Simulation summary

Fe2CoRh (#225) by PET-OMat-S (machine-learned potential) -> arithmetic mean of the Voigt and Reuss shear moduli 49.10 GPa, Hill Young's modulus E_H 134.5 GPa, maximum zone-centre vibrational frequency of the computational cell 215.9 cm⁻¹, ΔE_mix vs. Pm-3m FeRh and Pm-3m FeCo 42.19 meV per atom, Poisson's ratio from the Hill-averaged bulk and shear moduli 0.370, aggregate compressional wave velocity V_P 5.141 km/s
ordered V2CoNiSi0.5Ge1.5 (#42) by DFT-PBE -> average nearest-neighbor distance around Ge (CN = 4) 2.407 angstrom
β-PtI2, (0 1 0) surface plane, 8.5-Å-thick slab by hybrid DFT (HSE06) (remark: doubtful: the step to a band edge, which was taken from another method's bands, may not hold here) -> calculated band gap 0.81 eV
Mo3ReTe8 (#25) by r2SCAN+rVV10 -> mean density of states in a window of roughly ±0.4 eV centred on E_F 0.213 states/eV per atom
HfGeO4 (Pmn21) by DFT-PBEsol -> unit cell dimension a 3.076 angstrom, lattice parameter b 9.298 angstrom, unit cell dimension c 4.617 angstrom
ZrTa2C3 (P-3m1), (11-20) surface, 9.6 Å film by DFT-PBEsol -> mean density of states in a window of roughly ±0.2 eV centred on E_F 0.346 states/eV per atom
HfZr3O8 (I-42m) by DFT-PBEsol -> unit cell dimension a 5.063 angstrom, unit cell dimension c 10.34 angstrom
Pt3S2Se4 (#12), 2D sheet, 2-layer-thick film by r2SCAN+D3(BJ)-ATM -> cleaving energy 0.30 J m-2
ordered GaTe0.5Se0.5 (#160), 2D sheet, 3-layer-thick film by r2SCAN+D3(BJ) (remark: doubtful) -> VBM depth below vacuum 4.66 eV
AlTaO4 (C2/m), (110) surface, 7.2 Å film by DFT-PBE -> average nearest-neighbor distance 1.808 angstrom, slab thickness d between the centres of the outermost atoms 6.444 angstrom, shortest interatomic contact 1.743 angstrom
Ga2CS (#160) by DFT-PBEsol -> bulk modulus 97 GPa
ordered Sn0.25Si0.25Ge0.5 (#156), (11-20) surface plane, H-terminated 6.1 Å slab by DFT-PBE -> VBM depth below vacuum 5.01 eV
ordered Ga0.5Al0.5BN2 (#8) by DFT-PBEsol -> volume per atom 8.3 Å³/atom
ordered LiMg0.5Cd0.5Ag2 (#12) by SevenNet-0 (machine-learned potential) -> volume per atom 17.9 Å³/atom
ordered Mg0.25Cd0.25Zn0.5S (#156), (11-20) surface plane, 9.8-Å-thick slab by DFT-PBEsol -> VBM depth below vacuum 6.00 eV
Al6PAs2Sb3 (#156), silicon at the antimony position (site 3 of 3), sublattice concentration 1/12 by DFT-PBE -> substitution energy E_sub 0.64 eV
ferroelectric NaNO2, (1 0 0) surface plane, 7.1-Å-thick slab by DFT-PBEsol -> average nearest-neighbor distance 1.536 angstrom, slab thickness d between the centres of the outermost atoms 5.452 angstrom, shortest interatomic contact 1.258 angstrom
Au2InSnBi2 (#160), arsenic at the bismuth position (site 1 of 2), 12.5% As doping by DFT-PBEsol -> unit cell dimension a 4.689 angstrom, unit cell dimension c 24.29 angstrom, average distance from the dopant site to its 4 nearest neighbors 2.777 angstrom, volumetric strain based on volume per atom -1.878 %
HfVPd2Ni4Ge4 (#107) by DFT-PBEsol -> formation enthalpy -0.42 eV atom⁻¹
Ba2SnRuO6 (#123) by DFT-PBE -> mean density of states in a window of roughly ±0.4 eV centred on E_F 0.325 states/eV per atom, DOS spin polarization near E_F -27.24 %, highest spin moment of any atom 1.414 μ_B
alpha-TiNBr by DFT (LDA) -> volume per atom 17.3 Å³/atom [measured: volume 18.26 Å³/atom (diffraction)]
Mg3Zn2HgO6 (#5) by DFT-PBEsol -> formation enthalpy -1.84 eV atom⁻¹
stage-1 LiC6 by DFT-PBEsol -> volume per atom 8.4 Å³/atom
Sn3PbSe4 (#221) by PET-OMat-S (machine-learned potential) -> arithmetic mean of the Voigt and Reuss shear moduli 22.27 GPa, Hill Young's modulus E_H 57.58 GPa, elastic stiffness c11 114.8 GPa, elastic stiffness c12 12.07 GPa, elastic stiffness c44 11.72 GPa, Poisson's ratio from the Hill-averaged bulk and shear moduli 0.293
ordered Sc0.8In0.2N (#166), neutral missing nitrogen atom (site 1 of 3), 30-atom cell, chemical potentials of the pure elements by DFT (LDA) (remark: doubtful: it includes the strain energy of another functional's geometry) -> formation enthalpy 4.06 eV
InSb by DFT-PBE -> bulk modulus 37 GPa [measured: bulk modulus 47.4 GPa (zincblende)]
Sn2Si2Ge3C (#160) by PET-OMAD-S (machine-learned potential) -> volume per atom 21.3 Å³/atom
InAlS3 (#155), germanium at the indium position, sublattice concentration 1/6 by DFT-PBE -> unit cell dimension a 6.364 angstrom, unit cell dimension c 17.07 angstrom, average distance from the dopant site to its 6 nearest neighbors 2.589 angstrom, volumetric strain based on volume per atom -0.803 %
NbSe2 (#194), 2D sheet, 4-layer-thick film by rev-vdW-DF2 (remark: doubtful) -> electron work function 5.78 eV
ordered LuTa0.5Nb0.5O4 (#3) by DFT-PBEsol (remark: doubtful: it includes the strain energy of another functional's geometry) -> formation enthalpy -3.27 eV atom⁻¹
K2Se3 (#36), (1 1 0) surface plane, 17.9-Å-thick slab by HSE06@PBE -> calculated band gap 1.55 eV
Li2CdCl4 (#227) by DFT-PBEsol -> static dielectric constant κ 8.4